Q: What does DFT-r2SCAN give for Cs₂SeO₄ in Pnma?
A: The volume per atom is 21.9 A^3/atom.
In the lab, Cs2SeO4 (Pnma) shows a volume of 21.71 Å³/atom (diffraction).

Task: estimate the DFT-r2SCAN result for Tm3SiN in Imma.
Answer: volume per atom 19.4 A^3/atom

Task: estimate the DFT-r2SCAN result for Ni₃FeB₂ in Fmm2.
Answer: volume per atom 8.7 A^3/atom

Q: What does DFT-r2SCAN give for Al₄GaCo₂ in Cmcm?
A: The volume per atom is 13.5 A^3/atom.

Q: What does DFT-HSE06 give for SrHfO3 in Pnma?
A: The volume per atom is 13.7 A^3/atom.

Q: What does DFT-HSE06 give for LiBaFeSe3 in C2/m?
A: The volume per atom is 26.2 A^3/atom.

Task: estimate the r2SCAN+D4 result for WTeS in R3m.
Answer: volume per atom 21.5 A^3/atom

Task: estimate the DFT-r2SCAN result for B2O3 in Cc.
Answer: volume per atom 11.6 A^3/atom
In experiments on B2O3 (P3121), the volume is 9.05 Å³/atom (diffraction).

Q: What does r2SCAN+U give for MnBr2 in C2/m?
A: The volume per atom is 27.4 A^3/atom.

Q: What does DFT-r2SCAN give for Mo₂LaSi₂C in P4/mmm?
A: The volume per atom is 16.4 A^3/atom.

Q: What does DFT-PBEsol give for Be₂RhCo in Fm3̄m?
A: The volume per atom is 9.5 A^3/atom.

Task: estimate the DFT-PBE result for Al₃Ni₂Lu in P6/mmm.
Answer: volume per atom 15.6 A^3/atom